Calculated properties

Q: What does r²SCAN give for Nb5N6 (No. 193) (remark: doubtful)?
A: The density of electronic states g(E) within roughly 0.4 eV on either side of the Fermi level is 0.283 states/eV per atom.

Q: What does PBE give for γ-copper(I) iodide (remark: doubtful)?
A: The average nearest-neighbour interatomic distance is 2.645 angstrom, the lattice constant a is 6.109 angstrom and the mean bond length between the I site and its 4 nearest neighbours is 2.645 angstrom.
Experiment gives CuI (F-43m) a = 6.04 Å (cF8).

Q: What does LAK give for NbTaCSi (R3m) (at 10 GPa)?
A: The density of electronic states g(E) within roughly 0.2 eV on either side of the Fermi level is 0.605 states/eV per atom and the mean carrier speed at the Fermi energy is 5.313 10⁵ m/s.

Task: estimate the PBE result for PtAgCu2 (P2).
Answer: density of electronic states g(E) within roughly 0.2 eV on either side of the Fermi level 0.377 states/eV per atom

Q: What does PBE+U give for lithium manganese(III) oxide (No. 13) (shear strain of +4.5% between the [001] and [010] directions)?
A: The largest local magnetic moment (spin contribution) is 3.688 Bohr magnetons.
When LiMnO2 (Pmmn) is measured, the ordered moment is 3.69 μB (for Mn, at 11 K, by neutron diffraction, on a powder).

Q: What does PW91 give for palladium?
A: The C44 is 60.07 GPa.
In the lab, it shows a C44 of 72 GPa (single crystal).

Q: What does PET-OMat-S (machine-learned potential) give for Li2VSe2 (No. 42)?
A: The atomic volume is 21 Å3/atom.

Task: estimate the PBE result for yttrium niobate (No. 14) (+2.4% [001] uniaxial strain).
Answer: calculated band gap 2.1 eV
Experiment gives unstrained YNbO4 (monoclinic fergusonite, C2/c) a band gap of 4.55 eV (powder, UV-vis diffuse reflectance).